Simulation summary

We ran r²SCAN+rVV10 on Zr2TiS6 [P-31m] and found that its V/N is 22 Å^3/atom.
When TiNb₂WCo₂ [I4mm] is calculated with r2SCAN, the unit cell dimension a is 4.439 Å, the lattice constant c is 17.93 Å, the ρ is 10.06 g cm⁻³, the ⟨dNN⟩ is 2.652 Å, the minimum first-shell distance around Ti is 2.606 Å and the distance from titanium to the furthest atom in its first coordination sphere is 3.139 Å.
When LaInHgS3 [Cmcm] (+0.5% uniaxial strain along [100]) is calculated with r2SCAN, the distance from indium to the furthest atom in its first coordination sphere is 3.250 Å and the strain averaged over the two transverse directions is -0.150 %.
We ran r2SCAN on In₄Al₃P₄As₃ [R3m] and found that its ρ is 4.312 g cm⁻³, its ⟨dNN⟩ is 2.459 Å, its unit cell dimension a is 4.103 Å, its lattice constant c is 70.43 Å and its mean bond length between the As site and its 4 nearest neighbours is 2.534 Å.
We ran r2SCAN on SrNb2O6 [Pbcn] and found that its V/N is 13 Å^3/atom. Experimentally, SrNb2O6 (P21/c) has a volume of 13.18 Å³/atom (diffraction).
When In2SnN [P63/mmc] is calculated with r2SCAN, the ρ is 7.470 g cm⁻³, the ⟨dNN⟩ is 2.618 Å, the unit cell dimension a is 3.373 Å, the lattice constant c is 16.35 Å and the mean bond length between the In site and its 3 nearest neighbours is 2.372 Å.
When La₂Si₂O₇ [P2₁] is calculated with PBEsol, the isotropic shear modulus μ (Hill approximation) is 74.39 GPa, the VRH Young's modulus is 187.4 GPa, the Poisson's ratio (Hill) is 0.260, the longitudinal sound velocity vl (polycrystalline) is 6.210 km/s and the transverse wave speed cT in a polycrystalline solid is 3.538 km/s.
We ran PBEsol on SrAg₂SeTe [P3m1] (-3% (101̄0) biaxial strain) and found that its V/N is 25 Å^3/atom.